| Crystal | Symmetry | Case | measured | Theory | Remark | Result |
|---|---|---|---|---|---|---|
| MgZnO2 | P-4m2 | at 4 GPa | MgZnO2 (alloy, P63mc): band gap = 4.5 eV (film) | AM05 | - | calculated band gap 2.09 eV |
| AgTlI2 (silver thallium iodide) | I4/mcm, No. 140 | -0.5% biaxial strain in the (001) plane | - | PBEsol | - | energy relative to the unstrained cell 0.182 meV/atom; mean in-plane stress, positive in tension -0.178 GPa |
| intermetallic TiCu | C2/m, No. 12 | - | - | LDA | - | net magnetic moment 0.00 μB per atom |
| ZrGe3O8 | C222, No. 21 | - | - | PBE | - | volume 12.0 Å³ per atom |
| ceria (CeO2) | Fm-3m, No. 225 | +4.5% shear strain between [110] and [001] | unstrained CeO2 (fluorite, Fm-3m): smallest direct gap = 3.37 eV (powder, diffuse reflectance) | PBE0 | - | calculated smallest direct gap 4.360 eV |
| Pb2TiHfO6 (lead titanium hafnium oxide) | P4/mmm, No. 123 | - | - | PBEsol | doubtful: it includes the strain energy of another functional's geometry | formation energy -2.49 eV per atom |
| LaCuOS | P4/nmm, No. 129 | - | volume = 17.00 Å³/atom (diffraction) | PET-OMat-S (machine-learned potential) | - | volume 17.0 Å³ per atom |
| Mg2Mn3AlS8 | R-3m | - | - | PBEsol | - | volume 17.5 Å³ per atom |
| CsCl-type CaHg | - | - | - | PBE+D3 | - | volume 26.5 Å³ per atom |
| Ti3W2Al11 | P4mm | -0.8% uniaxial strain along [110] | - | PBEsol | - | mean transverse strain 0.136 % |
| 1T-WS2 | - | at 1 GPa | - | LDA | - | density of states within about 0.2 eV of the Fermi level 0.378 states/eV per atom; mean Fermi velocity 4.469 10⁵ m/s |
| SrGeMoO6 | P312, No. 149 | -2.25% biaxial strain in the (11-20) plane | - | PBE | - | strain normal to the (11-20) plane 2.006 % |
| intermetallic Au3CdPb | P3m1, No. 156 | - | - | PET-OMAD-S (machine-learned potential) | - | volume 21.5 Å³ per atom |
| cubic WO3 | - | +1.5% biaxial strain in the (110) plane, other dimensions held | - | rVV10 | - | energy relative to the unstrained cell 8.995 meV/atom; mean in-plane stress, positive in tension 7.525 GPa |
| CuPt-ordered Ga2PAs | R3m | - | GaP0.5As0.5 (alloy, F-43m): smallest direct gap = 2.04 eV (polycrystal, 1e+17 carriers per cm³, 300 K, electroreflectance) | HSE06 | - | calculated smallest direct gap 1.930 eV |
| SnGeBi2Te5 | R3m, No. 160 | -0.5% biaxial strain in the (0001) plane | - | rev-vdW-DF2 | - | lattice constant a 4.330 Å; lattice constant c 54.68 Å; density 6.998 g/cm³; mean distance to the nearest neighbour 3.025 Å; shortest distance from Ge to its first shell of neighbours 2.871 Å; longest distance from Ge to its first shell of neighbours 3.244 Å |
| Sr2TiSnO6 (strontium titanium tin oxide) | Pmm2, No. 25 | - | - | HSE06 | - | calculated band gap 3.85 eV |
| VSnS4 | Cmmm | - | - | r2SCAN | - | density of states within about 0.2 eV of the Fermi level 0.276 states/eV per atom; spin polarisation near the Fermi level 69.55 %; largest spin moment on one atom 1.328 μB |
| BiSbSeTe2 | Cm, No. 8 | -2.4% uniaxial strain along [100], other dimensions held | - | r2SCAN+D3(BJ) | - | mean distance to the nearest neighbour 2.925 Å; shortest distance from Se to its first shell of neighbours 2.720 Å; longest distance from Se to its first shell of neighbours 3.239 Å |
| kappa-Al2O3 | - | +1% biaxial strain in the (001) plane | - | PBEsol | - | mean electron effective mass 0.37 electron masses |
| TaN (tantalum nitride) | P6_3/mmc, No. 194 | on the lattice of MoN | unstrained TaN (hcp): Young's modulus = 575.6 GPa | PBEsol | - | density of states within about 0.2 eV of the Fermi level 0.203 states/eV per atom; shear modulus (Hill average) 277.6 GPa; Young's modulus (Hill average) 701.9 GPa; elastic constant C11 766.4 GPa; elastic constant C12 377.9 GPa; elastic constant C13 285.5 GPa |
| BiIn2SbTe6 | - | freestanding sheet | - | SCAN | - | ionization potential 5.33 eV |
| LaYCuS4 (lanthanum yttrium copper sulfide) | I4mm, No. 107 | at 10 GPa | - | PBEsol | - | change in volume -8.820 % |
| Cu2HfVO4 | P4/mmm | at 16 GPa | - | LDA | - | density of states within about 0.2 eV of the Fermi level 0.332 states/eV per atom; spin polarisation near the Fermi level 43.65 %; largest spin moment on one atom 1.930 μB |